Calculated properties

DFT-PBE gives trigonal ZnSnTeO6 in #149 a net magnetic moment μ of 0.00 μB per atom.

r²SCAN+rVV10 gives monoclinic Na7P5O16 in #15 a D_calc of 2.42 g/cc and an E_coh of 4.93 eV atom⁻¹.

a calculation of effective masses (r²SCAN on HSE06's structure, without spin-orbit coupling) predicts that orthorhombic LiZn2GaO4 in #31 has an average hole effective mass (r2SCAN) of 2.23 m_0, a m*_DOS,e of 0.31 m_0, a m*_e along the lightest axis of 0.31 m_0, an electron effective mass in the heaviest direction of 0.32 m_0, a splitting between the lowest and next conduction bands at the conduction band minimum of 4.08 eV and a DOS effective mass m_d* for holes of 2.64 m_0.

DFT-HSE06 gives Li2TlAlS4 in I-4 a net magnetic moment μ of 0.00 μB per atom.

DFT-r2SCAN predicts that cubic BaPdTe in #198 has a D_calc of 6.72 g/cc, an energy above the convex hull of competing phases of 222 meV atom⁻¹ and an E_coh of 4.00 eV atom⁻¹.

optB86b-vdW predicts that monoclinic CsNbB2O6 in #8 has a mean atomic volume of 14.8 A^3/atom. When CsNbB2O6 (Pmn21) is measured, the volume is 14.58 Å³/atom (diffraction).

r²SCAN+rVV10 gives K3CuAu2As2 in C2/m a mean atomic volume of 25.6 A^3/atom.

DFT-r2SCAN gives cubic Cr3As in #223 a mean atomic volume of 13.1 A^3/atom.